compound & symmetry & case & lab value & functional & remark & result \\
\hline
MoKRbCl₄Br₂ & C2 & - & - & PBEsol+DMFT & - & theoretical E_gap 0.0 eV \\
HfSiC₂ & P3m1 & - & - & PET-OMat-S (machine-learned potential) & - & shear modulus (VRH average) 41.15 GPa; isotropic Young's modulus in the Voigt–Reuss–Hill (VRH) scheme 113.6 GPa; second-order elastic constant C11 264.0 GPa; second-order elastic constant C12 86.69 GPa; second-order elastic constant C13 109.4 GPa; second-order elastic constant C33 289.2 GPa \\
CoRh4Ni2Cu & P4mm & on the lattice of CoPt4Ni2Cu & - & HSE06 hybrid DFT & - & theoretical E_gap 0.0 eV \\
Ni2Cu & Immm & - & - & r2SCAN-L & - & mean atomic volume 11 Å³ per atom \\
NiO2 & I41/amd & - & - & rVV10 & - & average DOS within approximately ±0.2 eV of the Fermi level 0.669 states/eV per atom; relative energy vs. the P3̄m1 polymorph 182.0 meV atom⁻¹ \\
SeO2 & P212121 & - & SeO2 (P42/mbc): refractive index 1.76 (at 589 nm) & HSE06+BSE & - & lowest direct exciton binding energy 1.072 eV; first bright exciton energy E_X 3.870 eV; refractive index at λ = 589 nm from the Bethe–Salpeter equation 2.178 \\
Cu₃Ag₄Co & Pm & - & - & DFT (PBEsol) & - & average DOS within approximately ±0.4 eV of the Fermi level 0.565 states/eV per atom; maximum local spin moment 1.599 μ_B \\
Au3Cu2 & P-3m1 & - & - & DFT (PBEsol) & - & compression modulus 143 GPa \\
MnMg₆O₈ & Fm3̄m & +1% uniaxial strain along [001], other dimensions held & - & PBEsol+SOC & - & maximum local spin moment 2.751 μ_B; maximum absolute m_orb over all atomic sites 0.017 μ_B \\
manganese aluminum & Pm3̄m & - & - & r2SCAN meta-GGA & - & magnetic moment 1.7 Bohr magnetons per atom \\
In₃PAs₂ & Cm & - & In3PAs2 (alloy, F-43m): band gap 0.7 eV (0 K, transmission edge and photoluminescence) & QSGW & doubtful: the k-mesh, or the interpolation on it, may be too coarse & theoretical E_gap 0.7 eV \\
melilite-type CuBa₂Ge₂O₇ & - & - & - & r2SCAN meta-GGA & - & heat of formation -2.2 eV/atom \\